First-principles data

With HSE03, we obtain for W2Mo(001) in I4/mmm (t_film = 9.4 Å) a calculated bandgap of 0.00 eV.
With HSE06, we obtain for CrNi5Zn4(110) in P4/mmm (t_film = 3.6 Å) a calculated bandgap of 0.00 eV.
With r2SCAN+D3(BJ)-ATM, we obtain for Au4Sn3Sb in Pmm2 a calculated bandgap of 0.00 eV.
Calculations on YRh2B2C in I4/mmm with HSEsol yield a calculated bandgap of 0.00 eV.
Calculations on RhPd2Cu5(100) in I4/mmm (t_film = 9.5 Å) with HSE06 yield a calculated bandgap of 0.00 eV.
Calculations on Mn2Fe3Al3 in Immm with HSE06 yield a calculated bandgap of 0.00 eV.
Calculations on YClBr2 in C2/m with HSE12s yield a calculated bandgap of 5.14 eV.
Calculations on PbCd3Se4 in Cm with DD-r2SCANH yield a calculated bandgap of 1.95 eV.
With HSE06, we obtain for the (10-10) surface of Ba2Al in P-62m (15.2 Å film) a calculated bandgap of 0.00 eV.
With PBEsol+DMFT, we obtain for RuPtZnAl in F-43m a calculated bandgap of 0.00 eV.
With PBEsol, we obtain for YCo2Ga2(100) in I4/mmm (t_film = 8.0 Å) a calculated bandgap of 0.00 eV.
With HSE06, we obtain for LiCaTlSn in F-43m a calculated bandgap of 0.21 eV.
With PBEsol, we obtain for InAl4P2As3(100) in Imm2 (t_film = 8.0 Å) a calculated bandgap of 0.88 eV.
With HSEsol, we obtain for Ti5WGe2Si2 in Cmmm a calculated bandgap of 0.00 eV.
Calculations on a film with its surfaces parallel to the (110) planes of Au3Sn2Sb (slab thickness of about 13 Å, surface indexed in the ordered cell) with HSE06 yield a calculated bandgap of 0.00 eV.
With HSE06, we obtain for Pd3Ag2Sn(001) in P2/m (t_film = 6.9 Å) a calculated bandgap of 0.00 eV.
Calculations on MgScIr2Ga2(11-20) in P-3m1 (t_film = 8.7 Å) with HSE06 yield a calculated bandgap of 0.00 eV.
With HSE06, we obtain for the (001) surface of CoRuP2 in P21/m (5.8 Å film) a calculated bandgap of 0.00 eV.
With HSE06, we obtain for the (010) surface of CuAlSTe in Cc (4.0 Å film) a calculated bandgap of 3.26 eV.
Calculations on Ru3Pt2Ni in Cm with r2SCAN yield a calculated bandgap of 0.00 eV.
With HISS, we obtain for wolframite-type magnesium molybdate(001) in P2/c (t_film = 7.3 Å) a calculated bandgap of 4.81 eV. Experimentally, bulk MgMoO4 (C2/m) has a band gap of 4.97 eV (single crystal, optical absorption edge).
With LDA, we obtain for beta-cobalt aluminide a calculated bandgap of 0.00 eV. As measured, CoAl (Pm-3m) has a band gap of 0 eV (metallic, no gap).
With LDA, we obtain for In2S2Se(001) in C2/c (t_film = 14.9 Å) a calculated bandgap of 0.62 eV.
Calculations on Pt3Cu2(10-10) in P-3m1 (t_film = 4.7 Å) with PBEsol yield a calculated bandgap of 0.00 eV.
With N12-SX, we obtain for K4TlInCl6 in C2/m a calculated bandgap of 4.38 eV.
Calculations on MgTi2C in R3m with HSE06 yield a calculated bandgap of 0.00 eV.
With LDA+SOC, we obtain for the (100) surface of Mn5Co in Cmmm (3.5 Å film) a calculated bandgap of 0.00 eV.
With HISS, we obtain for La4ZnAl2(10-11) in R-3m (t_film = 4.5 Å) a calculated bandgap of 0.00 eV.
Calculations on Cs2WBr6 in Fm-3m with r2SCAN+rVV10 yield a calculated bandgap of 0.00 eV.
With HISS, we obtain for Np2Rh2In(100) in P4/mbm (t_film = 3.7 Å) a calculated bandgap of 0.00 eV.
With HSE06, we obtain for ScCoPt2 in P4/mmm a calculated bandgap of 0.00 eV.
Calculations on ordered Mg0.75Zn0.25Ga(100) in Immm (t_film = 6.0 Å) with PBEsol yield a calculated bandgap of 0.00 eV.